Simulation summary

monoclinic ReMoO5 [Cc, No. 9], -1% biaxial strain in the (100) plane
functional: GGA-PBE
density of states within about 0.4 eV of the Fermi energy: 0.366 states/eV per atom
E_strained − E_unstrained: 2.347 meV per atom
average in-plane normal stress (+ tensile, − compressive): -2.756 GPa

trigonal WHf2SiO8 [P3m1, No. 156], at 8 GPa
functional: optB88-vdW
remark: doubtful: the cell isn't fully relaxed
density of states within about 0.4 eV of the Fermi energy: 0.342 states/eV per atom

NbMoCSi [Pmm2]
functional: AM05
density of states within about 0.4 eV of the Fermi energy: 0.648 states/eV per atom
relative energy taking the P3m1 atomic ordering with 14% unlike-species pairs as zero: 9.873 meV per atom

rhombohedral Bi
functional: revPBE
remark: doubtful
density of states within about 0.4 eV of the Fermi energy: 0.192 states/eV per atom

rhombohedral CuTiS2 [R-3m, No. 166]
functional: GGA-PBEsol
density of states within about 0.4 eV of the Fermi energy: 0.412 states/eV per atom

Ir15Al4 [P4/mmm]
functional: WC
density of states within about 0.4 eV of the Fermi energy: 0.949 states/eV per atom

hexagonal Mn5Ge3 [P63/mcm, No. 193], on the lattice of Mn5Si3
functional: WC
density of states within about 0.4 eV of the Fermi energy: 0.788 states/eV per atom
spin polarization near the Fermi level: -8.58 %
maximum local spin moment: 2.845 μ_B
lab value: unstrained Mn5Ge3 (hexagonal D8_8 (Mn5Si3 type), P63/mcm): ordered moment = 2.82 μB (single crystal, for Mn, 2 K, isothermal dc magnetization)

CaPtGa [Pnma]
functional: GGA-PBEsol
density of states within about 0.4 eV of the Fermi energy: 0.530 states/eV per atom

orthorhombic WTe2
functional: vdW-DF-C09
density of states within about 0.4 eV of the Fermi energy: 0.272 states/eV per atom

monoclinic TaNb3Se8 [P2/m, No. 10]
functional: LDA
density of states within about 0.4 eV of the Fermi energy: 0.635 states/eV per atom

monoclinic Zr8C3N5 [Cm, No. 8]
functional: GGA-PBEsol
density of states within about 0.4 eV of the Fermi energy: 0.271 states/eV per atom

ZnFeSe2 [P-4m2], +1% uniaxial strain along [001]
functional: rev-vdW-DF2
remark: doubtful
density of states within about 0.4 eV of the Fermi energy: 0.750 states/eV per atom

orthorhombic Cu2MnSnSe4 [Fmm2, No. 42]
functional: GGA-PBE
density of states within about 0.4 eV of the Fermi energy: 0.236 states/eV per atom
spin polarization near the Fermi level: 11.54 %
maximum local spin moment: 4.122 μ_B

orthorhombic Ti2TaMoSe8 [Pmm2, No. 25], +1.2% biaxial strain in the (010) plane
functional: LDA
density of states within about 0.4 eV of the Fermi energy: 0.547 states/eV per atom
E_strained − E_unstrained: 3.629 meV per atom
average in-plane normal stress (+ tensile, − compressive): 2.331 GPa

trigonal PtNi3PbSi [P3m1, No. 156]
functional: vdW-DF2
density of states within about 0.4 eV of the Fermi energy: 0.563 states/eV per atom

trigonal As4SeS [P-3m1, No. 164]
functional: LDA
density of states within about 0.4 eV of the Fermi energy: 0.351 states/eV per atom